DFT results

GGA-PBE predicts that WMoO6 in P4mm (-1% biaxial strain in the (001) plane) has a volume of 14 Å³/atom. As measured, unstrained InP (F-43m) has a volume of 25.03 Å³/atom (diffraction). Vashishta (force field) predicts that zinc-blende InP (uniaxially strained by -2.25% along [110]) has a volume of 25 Å³/atom. GFN1-xTB (tight binding) predicts that SnSi4Ge11 in Pm, monoclinic (biaxially strained by +2% in the (010) plane) has a volume of 25 Å³/atom. GGA-PBEsol gives Cd2Ru2LaB in P4/mmm, tetragonal (biaxially strained by +3% in the (001) plane) a volume of 19 Å³/atom. SevenNet-0 (machine-learned potential) predicts that HfBaO2 in R3m, rhombohedral has a volume of 21 Å³/atom. Experiment gives BaSi2 (P6/mmm) a volume of 26.87 Å³/atom (diffraction). PET-OMAD-S (machine-learned potential) gives BaSi2 in P6/mmm, hexagonal a volume of 24 Å³/atom. vdW-DF-cx predicts that Hg2Na2CTe in P-6m2, hexagonal (remark: doubtful: it relaxed to a cell whose proportions differ from the given one's by over 8%) has a volume of 22 Å³/atom. MACE-MPA-0 (machine-learned potential) predicts that CHf3O8 in R3m, rhombohedral has a volume of 24 Å³/atom. EAM (force field) gives PdCoFe2 in P2/m, monoclinic a volume of 12 Å³/atom. MACE-MPA-0 (machine-learned potential) predicts that HfNb3WC5 in R3m (+1% biaxial strain in the (0001) plane) has a volume of 12 Å³/atom. AM05 predicts that Al2Sc3N5 in R-3m, rhombohedral (biaxially strained by -3% in the (0001) plane) has a volume of 10 Å³/atom. PBE+U predicts that Ga4PtEu in P2_1/m, monoclinic has a volume of 20 Å³/atom. PET-MAD-S 1.6 (machine-learned potential) gives Mg2AsF in R3m a volume of 18 Å³/atom. PET-MAD-S 1.6 (machine-learned potential) predicts that Al2Y3InN6 in Cm, monoclinic has a volume of 15 Å³/atom. MACE-MPA-0 (machine-learned potential) predicts that InAuCs2Br6 in Pmn2_1, orthorhombic has a volume of 38 Å³/atom. In experiments on Co (Fm-3m), the volume is 11.13 Å³/atom (291 K, diffraction). GGA-PBE predicts that Co in Fm-3m, cubic (remark: doubtful) has a volume of 10 Å³/atom. SevenNet-l3i5 (machine-learned potential) predicts that WCrN2 in P-3m1, trigonal (uniaxially strained by -1% along [0001]) has a volume of 9 Å³/atom. GGA-PBE predicts that Na5In3O4 in Fmmm, orthorhombic has a volume of 18 Å³/atom. PBE+U gives Mn2CoLiO6 in C2/m, monoclinic a volume of 10 Å³/atom. PET-OMAD-S (machine-learned potential) gives AlIn3As4 in P3m1, trigonal a volume of 27 Å³/atom. PET-OMat-S+D3(BJ) (machine-learned potential) predicts that AlGa2In2P5 in C222, orthorhombic has a volume of 22 Å³/atom. Experiment gives Ir (Fm-3m) a volume of 14.15 Å³/atom (diffraction). GGA-PBEsol gives fcc Ir in Fm-3m, cubic a volume of 14 Å³/atom. r²SCAN predicts that SrAlSiH in P3m1 has a volume of 19 Å³/atom. Measurements on unstrained WC (P-6m2) find a volume of 10.32 Å³/atom (diffraction). rev-vdW-DF2 gives WC in R3m, rhombohedral (biaxially strained by -3.6% in the (0001) plane) a volume of 10 Å³/atom. In experiments on NiAl (Pm-3m), the volume is 11.96 Å³/atom (diffraction). PET-MAD-S 1.6 (machine-learned potential) predicts that B2 NiAl has a volume of 12 Å³/atom. PW91 gives CsCl-type CuZr a volume of 17 Å³/atom. rigid-ion Morse (force field) predicts that Zr2SrBaO6 in Amm2, orthorhombic (biaxially strained by -1% in the (001) plane) (remark: doubtful) has a volume of 14 Å³/atom. GGA-PBE predicts that ZnCdSe2 in R3m, rhombohedral has a volume of 27 Å³/atom. SevenNet-0 (machine-learned potential) predicts that KLaRu2O6 in P4/mmm (+1.2% uniaxial strain along [001]) has a volume of 13 Å³/atom. PET-MAD-S 1.6+D3(BJ) (machine-learned potential) gives ZnMgO2 in Cmmm, orthorhombic (relaxed from Cmmm structure 1) a volume of 12 Å³/atom. GGA-PBE predicts that Ru6Ta5Ti in P2/m, monoclinic (at 6 GPa) has a volume of 15 Å³/atom. PET-OMat-S (machine-learned potential) gives Al4In3P3As4 in R3m, rhombohedral (uniaxially strained by +0.8% along [0001]) a volume of 25 Å³/atom.